DFT results

cubic Cl1 F3 Na4 (Pm-3m, No. 221) by HSE06 -> calculated electronic band gap 7.5 eV
NaCl-type calcium sulfide, uniaxial [001] strain of +2.4%, laterally clamped by PBE+D3(BJ) -> calculated electronic band gap 2.3 eV; vs observed: unstrained CaS (Fm-3m): band gap 4.41 eV
galena (lead sulfide) (Fm-3m, No. 225) by mBJ -> calculated electronic band gap 1.2 eV; vs observed: band gap 0.4 eV (bulk)
tetragonal N2 Sr2 Zn1 (I4/mmm, No. 139) by HSE06@PBE -> calculated electronic band gap 1.7 eV
CdCl2-type cadmium bromide (R-3m, No. 166) by HSE06@PBE -> calculated electronic band gap 3.8 eV; vs observed: band gap 4.5 eV
chalcopyrite zinc silicon arsenide by HSE06@PBE -> calculated electronic band gap 1.8 eV; vs observed: band gap 1.74 eV (chalcopyrite, 300 K)
PbBrCl (P4/nmm) by LDA -> calculated electronic band gap 2.3 eV
trigonal Al2 Ga1 N3 (P3m1, No. 156), (0001) in-plane biaxial strain of -3% by GW (G0W0@PBE) -> calculated electronic band gap 4.0 eV; vs observed: Al2 Ga1 N3 (alloy, P63mc): band gap 4.87 eV (film, optical transmittance and reflectance)
inverse perovskite lithium barium fluoride, uniaxial [001] strain of +2% by GW (G0W0@PBE) -> calculated electronic band gap 9.7 eV; vs observed: unstrained LiBaF3 (Pm-3m): band gap 9.8 eV
α-cesium chloride (Pm-3m, No. 221) by r2SCAN -> calculated electronic band gap 5.9 eV; vs observed: band gap 8.4 eV (approximate, exciton absorption not clearly separated, optical absorption)
tetragonal scandium phosphate (ScPO4) (I41/amd, No. 141), with the lattice vectors of YPO4 by HSE06 -> calculated electronic band gap 6.0 eV; vs observed: unstrained ScPO4 (I41/amd): optical gap 7.0 eV (single crystal, excitonic)
NiSi2 (Fm-3m) by LDA -> calculated electronic band gap 0.0 eV
cubic Ga2 Li1 (Fm-3m, No. 225), with the lattice vectors of AuGa2 by PW91 -> calculated electronic band gap 0.0 eV
tetragonal Al1 B2 N3 (I-4m2, No. 119) by PBE+D3(BJ) -> calculated electronic band gap 3.2 eV
cubic Ga1 Nb6 Sn1 (Pm-3, No. 200) by PBE -> calculated electronic band gap 0.0 eV
NaTlO2 (R-3m), -3% biaxial strain in the (0001) plane by PBE0@PBE -> calculated electronic band gap 2.6 eV
hcp yttrium (P63/mmc, No. 194), external pressure of 1 GPa by PBE -> calculated electronic band gap 0.0 eV; vs observed: Y (α, P63/mmc) at ambient pressure: band gap 0 eV (a metal, no gap)
CaAlSiH (P3m1), on the lattice of SrAlSiH by HSE06@PBE -> calculated electronic band gap 0.9 eV
cubic ordered K0.5Na1.5O (Pn-3m, No. 224) by HSE06 -> calculated electronic band gap 3.0 eV
hexagonal boron nitride (BN) (P-6m2, No. 187), (0001) in-plane biaxial strain of -1.5% by PBE0@PBE -> calculated electronic band gap 6.4 eV; vs observed: unstrained BN (P-6m2): optical gap 6.04 eV (deep-UV cryogenic micro-photoluminescence of the exciton)
trigonal As2 Ca1 Mg2 (P-3m1, No. 164) by PBEsol+D3(BJ) -> calculated electronic band gap 1.1 eV
KO (P63/mmc) by PBE0@PBE -> calculated electronic band gap 5.1 eV
trigonal ordered Mg0.5Zn0.5O (P3m1, No. 156), (0001) in-plane biaxial strain of +2%, no out-of-plane cell relaxation by HSE06@PBE -> calculated electronic band gap 3.5 eV; vs observed: Mg0.5Zn0.5O (alloy, P63mc): band gap 4.5 eV (film)
B6P (R-3m), +1.2% biaxial strain in the (0001) plane by r2SCAN -> calculated electronic band gap 2.6 eV; vs observed: unstrained B6P (R-3m): band gap 3.3 eV (300 K, indirect)
cubic potassium iodide (KI) (Fm-3m, No. 225) by PBE0@PBE -> calculated electronic band gap 5.7 eV; vs observed: band gap 6.0 eV (rocksalt)
rock-salt SrS (Fm-3m) by GW (G0W0@LDA) -> calculated electronic band gap 4.1 eV; vs observed: band gap 4.3 eV (rock salt, indirect)
InAlSi (F-43m) by PBEsol+D3(BJ) -> calculated electronic band gap 0.0 eV
cubic Nb3 W1 (Fm-3m, No. 225) by PBE -> calculated electronic band gap 0.0 eV
wurtzite ZnO (P63mc), +1.5% biaxial strain in the (0001) plane by PW91 -> calculated electronic band gap 0.9 eV; vs observed: unstrained ZnO (wurtzite, P63mc): band gap 3.37 eV
trigonal ordered Cd0.5Hg0.5S (P3m1, No. 156), external pressure of 2 GPa by PBEsol -> calculated electronic band gap 0.2 eV
LiF (Fm-3m), +1% uniaxial strain along [001] by PBEsol -> calculated electronic band gap 9.0 eV; vs observed: unstrained LiF (Fm-3m): band gap 14.2 eV
rocksalt strontium oxide (Fm-3m, No. 225), (111) in-plane biaxial strain of +0.5% by PBEsol -> calculated electronic band gap 3.1 eV; vs observed: unstrained SrO (Fm-3m): band gap 5.7 eV